Computed values

ScAgMgSe3 in Cm, #8 | DFT (r2SCAN) | bulk modulus K: 50 GPa
ZnHgMg2Se4 in R3m, #160 | PET-OMat-S (machine-learned potential) | formation energy from the elements: -0.83 eV/atom
CeZnGe in P63/mmc | DFT-PBEsol | bulk modulus K: 78 GPa
ZrTiO4 (zirconium titanate) in P-42_1m, #113, uniaxially strained by +1% along [001] | hybrid DFT (HSE06) | calculated energy band gap: 3.89 eV; vs experimental value: unstrained ZrTiO4 (alloy, Pbcn): band gap = 3.65 eV (diffuse reflectance at room temperature)
RePbF6 in R-3m, #166 | HSE06+BSE | lowest direct exciton binding energy: 2.760 eV | lowest bright exciton energy: 3.556 eV
Hf4ZrRh in P4/mmm | PET-OMAD-S (machine-learned potential) | mean atomic volume: 20.1 A^3/atom
CuS (copper(II) sulfide) in C2/m, #12 | DFT (r2SCAN) | shortest Cu nearest-neighbor distance: 2.243 Å
Cu5Rh2Ni in Pmmm, #47 | DFT-PBEsol | electronic density of states near the Fermi level (within about 0.2 eV): 1.102 states/eV per atom
MnTeS2 in R-3m, #166, (0001) biaxial strain, ε = +1% | DFT (r2SCAN) | calculated energy band gap: 0.00 eV
GaTi2 in Cmcm, #63 | DFT (r2SCAN) (remark: doubtful: the average over energy may be far from the value at the Fermi level itself, and can even change the other way) | electronic density of states near the Fermi level (within about 0.2 eV): 0.849 states/eV per atom
Zn2Hg2CdS5 in R3m, #160 | DFT (LDA) (remark: doubtful: it includes the strain energy of another functional's geometry) | formation energy from the elements: -0.54 eV/atom
AgBiSe2 (silver bismuth selenide) in R3m, #160 | r2SCAN+D3(BJ) | mean atomic volume: 29.8 A^3/atom; vs experimental value: AgBiSe2 (R-3m): volume = 24.77 Å³/atom (diffraction)
CI3F in Pnma, #62 | r2SCAN+D3(BJ) (remark: doubtful) | conduction-band effective mass: 1.90 m_e
In4Au3CuLa2 in P-4m2, #115 | SCAN+rVV10 (remark: doubtful) | electronic density of states near the Fermi level (within about 0.2 eV): 0.492 states/eV per atom
Sn2S3Se in P3m1, #156, +3% biaxial (0001) strain at constant perpendicular cell length | HSE06@PBE | calculated energy band gap: 1.60 eV
TaCdNO2 in P4mm, #99 | hybrid DFT (HSE06) | calculated direct band gap: 2.148 eV | hole effective mass (harmonic mean over directions): 1.157 m_e